DFT results

ordered Sc2Se0.5Te2.5 (space group Cm), at p = 4 GPa by rev-vdW-DF2 → cell volume per atom 25 A^3/atom
zinc telluride (space group P6_422) by Stillinger-Weber (force field) (remark: doubtful: it relaxed to a cell whose proportions differ from the given one's by over 8%) → cell volume per atom 27 A^3/atom [expt.: ZnTe (F-43m): volume 28.08 Å³/atom (diffraction)]
PdNi3Si4 (space group Pm), (001) in-plane biaxial strain of -3% by PBEsol → cell volume per atom 12 A^3/atom
In3GaN3As (space group Pm), -2.4% strain applied along the [100] axis by PET-MAD-S 1.6 (machine-learned potential) → cell volume per atom 17 A^3/atom
OsIrSe4 (space group P2/m), at p = 2 GPa by LDA → cell volume per atom 19 A^3/atom
Al3TaO7 (space group Cmmm) by PBE → cell volume per atom 11 A^3/atom
NaSbF6 (space group Fm-3m), +0.8% uniaxial strain along [110] by PBEsol → cell volume per atom 19 A^3/atom [expt.: unstrained NaSbF6 (Fm-3m): volume 17.13 Å³/atom (diffraction)]
NbMo3Se8 (space group Imm2) by GFN1-xTB (tight binding) → cell volume per atom 19 A^3/atom
ordered Cd0.5Zn0.5S0.5Se0.5 (space group P3m1) by PET-OMat-S (machine-learned potential) → cell volume per atom 25 A^3/atom
wurtzite indium(III) antimonide by RPBE+D3 → cell volume per atom 36 A^3/atom [expt.: InSb (F-43m): volume 33.85 Å³/atom (diffraction)]
ordered MoSSe0.5Te0.5 (space group P3m1), (0001) in-plane biaxial strain of -3% by rev-vdW-DF2 → cell volume per atom 19 A^3/atom
Co3Ni2Si10 (space group Immm) by GFN1-xTB (tight binding) → cell volume per atom 14 A^3/atom
cinnabar mercuric telluride, at p = 1 GPa by WC → cell volume per atom 29 A^3/atom [expt.: HgTe (F-43m) at ambient pressure: volume 34.01 Å³/atom (diffraction)]
K3P (space group P63/mmc) by revPBE → cell volume per atom 38 A^3/atom
Zr2InSe3 (space group P-3m1) by LDA (remark: doubtful: it relaxed to a cell whose proportions differ from the given one's by over 8%) → cell volume per atom 22 A^3/atom
TaW (space group P2/m) by PET-MAD-S 1.6 (machine-learned potential) → cell volume per atom 17 A^3/atom
Mg3Ag2S4 (space group P-43m) by PBEsol → cell volume per atom 22 A^3/atom
cesium hexaiodostannate(IV) (space group Fm-3m) by LDA → cell volume per atom 41 A^3/atom [expt.: volume 43.67 Å³/atom (293 K, diffraction)]
Cu3PBi (space group Pmm2) by PBEsol → cell volume per atom 18 A^3/atom
Sc2In3AlN6 (space group Fmmm), ordered Fmmm structure with 67% unlike-atom pairs by PBE → cell volume per atom 12 A^3/atom
ordered Ge0.875Si0.125 (space group C2/m) by Tersoff (force field) → cell volume per atom 22 A^3/atom
zirconium(IV) selenide (space group P4_2/nmc) by LDA → cell volume per atom 23 A^3/atom
argutite (germanium oxide), at p = 12 GPa by LDA → cell volume per atom 9 A^3/atom [expt.: GeO2 (P42/mnm) at ambient pressure: volume 9.26 Å³/atom (diffraction)]
CaCo6B4 (space group P6/mmm) by PBE → cell volume per atom 11 A^3/atom